Simulation summary

crystal	space group	system	experiment	theory	remark	theoretical lowest direct band-gap energy E_dir [eV]
fluorite TiO2	-	-	TiO2 (anatase, I41/amd): smallest direct gap = 3.98 eV (experiment quoted from earlier work)	r2SCAN meta-GGA	-	2.231
HfF2I2	Cmmm	-	-	vdW-DF-C09	-	1.432
1T-SnSe2	P-3m1	-	smallest direct gap = 1.62 eV (CdI2 type, single crystal, 300 K, forbidden direct transitions, optical absorption edge)	DFT-LDA	-	0.676
LuLaO3	P3m1	biaxially strained by +1.5% in the (0001) plane, cell otherwise fixed	unstrained LuLaO3 (perovskite, Pnma): optical gap = 5.6 eV	GW (G₀W₀@PBE)	doubtful	5.541
8H-SiC	-	-	SiC (cubic, F-43m): smallest direct gap = 6.0 eV (300 K)	DFT (PBE)	-	2.864
double perovskite Cs2AgInF6	Fm-3m	-	-	DFT (PBE)	-	2.172
AlSb	F-43m	-	smallest direct gap = 2.3 eV (zincblende, 295 K, critical point E0, electroreflectance)	DFT-LDA	-	1.552
InScN2	R-3m	uniaxial strain ∥ [0001]: -4.5%	-	r2SCAN meta-GGA	-	3.060
MoWS2Te2	P3m1	(0001) in-plane biaxial strain of +4.5%	-	HSE06@PBE	-	1.519
Zn4Se3Te	Cm	uniaxial strain ∥ [010]: +1%	-	DFT-LDA	-	0.878
SnAuTlF6	P3m1	-	-	AM05	-	1.919
HfSiC2	P3m1	-	-	HSE06@PBE	-	1.574
TiHfO4	I41md	(001) in-plane biaxial strain of +1.5%	-	HSE06 hybrid DFT	-	4.066
RuTiTe	F-43m	-	-	r2SCAN meta-GGA	-	1.684
SnCs2GeCl6	Pm	-	-	r2SCAN meta-GGA	-	3.897
CrSe2	P63/mmc	+2% biaxial strain in the (0001) plane	CrSe2 (1H (trigonal prismatic) monolayer, P63/mmc): band gap = 0.75 eV (monolayer, film, nanostructure, scanning tunneling spectroscopy)	GW (G₀W₀@PBE)	-	0.944